Computed values

crystal & space group & case & functional & remark & calculated band gap [eV] & experimental value \\
\hline
HfZr4Se10 & R-3m & (0001) surface, 15.0 Å film & DFT-PBEsol & - & 0.00 & - \\
Ge3Si & P63mc & - & DFT-HSE06 & - & 0.90 & - \\
rhombohedral Bi$_{2}$Te$_{3}$ & #166 & - & PBE+D3(BJ) & - & 0.27 & band gap = 0.15 eV (0 K) \\
anatase HfO$_{2}$ & - & - & HSE06@PBE & - & 6.28 & HfO2 (P21/c): band gap = 5.9 eV \\
chalcopyrite ZnSnP$_{2}$(110) & - & 6.0 Å film & DFT-PBE & - & 0.29 & bulk ZnSnP2 (chalcopyrite, I-42d): band gap = 1.66 eV (at Γ) \\
triclinic SnSi$_{2}$S$_{5}$O & #1 & - & HSE06@PBE & - & 2.72 & - \\
triclinic ReWMo$_{2}$P$_{4}$As$_{4}$ & #1 & - & SCAN & - & 0.00 & - \\
monoclinic HgPSe$_{3}$ & #15 & isolated sheet, 1 layer & PBE+D3(BJ) & - & 1.26 & - \\
SiO2 & C2221 & (110) surface, 4.4 Å film & DFT-PBEsol & - & 5.62 & bulk SiO2 (hexagonal, P3121): band gap = 8.9 eV (direct) \\
AuCl & I41/amd & - & HSE06+D3(BJ)-ATM & - & 2.32 & - \\
InGaN2 & - & (010) film, about 12 Å thick (on the ordered crystal's own axes) & HSE06@PBE & - & 1.43 & - \\
monoclinic WMoO$_{6}$ & #6 & isolated sheet, 2 layers & HSE06@PBE & - & 2.23 & - \\
rock-salt YN(001) & - & 12.3 Å film & HSE06@PBE & - & 1.35 & bulk YN (Fm-3m): band gap = 1.5 eV \\
trigonal MgZn$_{2}$Se$_{3}$ & #156 & - & DFT-HSE06 & - & 2.65 & - \\
rock-salt KCl(001) & #225 & 18.7 Å film & DFT-HSE06 & - & 6.26 & bulk KCl (Fm-3m): band gap = 8.7 eV (single crystal, direct) \\
Ga$_{2}$Cu & - & slab cut parallel to the (110) plane, about 10 Å thick & PW91 & - & 0.00 & - \\
rhombohedral Sc$_{3}$AlN$_{4}$(11-20) & #166 & 7.8 Å film & rev-vdW-DF2 & - & 0.24 & - \\
In3AlGaP3As2 & Cm & - & HSE06@PBE & - & 1.20 & - \\
ScGaAlN3 & P3m1 & (11-20) surface, 9.2 Å film & HSEsol & - & 2.10 & - \\
monoclinic MgAl$_{5}$(010) & #12 & 4.4 Å film & DFT-r2SCAN & - & 0.00 & - \\
orthorhombic Al$_{2}$AsSb & #25 & - & DFT-PBE & - & 0.67 & - \\
rhombohedral RbAsF$_{6}$(11-20) & #148 & 3.9 Å film & DFT-PBE & - & 5.35 & - \\
trigonal Ge$_{2}$Sc$_{2}$Se$_{5}$ & #164 & isolated sheet, 2 layers & DFT-HSE06 & - & 1.28 & - \\
rhombohedral CdCoSn$_{2}$O$_{6}$ & #146 & - & rev-vdW-DF2 & - & 0.00 & - \\
rhombohedral Pb$_{2}$SSe(11-20) & #166 & 6.5 Å film & revPBE & - & 0.00 & bulk PbS0.5Se0.5 (alloy, Fm-3m): band gap = 0.33 eV (300 K) \\
zinc-blende CdS(110) & #216 & 8.4 Å film & GLLB-SC & - & 3.10 & bulk CdS (zincblende, F-43m): band gap = 2.31 eV \\
beta-SnF$_{2}$(001) & #19 & 16.5 Å film & GLLB-SC & doubtful: the cells may differ in a second way, such as a distortion that only some of them made, so their differences needn't come from the stated change & 5.53 & - \\
rock-salt RbF(001) & - & 14.0 Å film & HSE06@PBE & - & 6.81 & bulk RbF (rock salt, Fm-3m): band gap = 10.3 eV (mostly low-temperature values) \\
orthorhombic Al$_{3}$PSb$_{2}$(100) & #44 & 8.4 Å film & HSE06@PBE & - & 1.53 & - \\
HfWO4 & P-1 & (100) surface, 10.0 Å film & DFT-r2SCAN & - & 0.24 & - \\
orthorhombic Hf$_{3}$WO$_{8}$(100) & #65 & 6.8 Å film & DFT-PBE & - & 0.00 & - \\
Ni2SeTe & P4mm & sheet, 2 layers & DFT-r2SCAN & - & 0.00 & - \\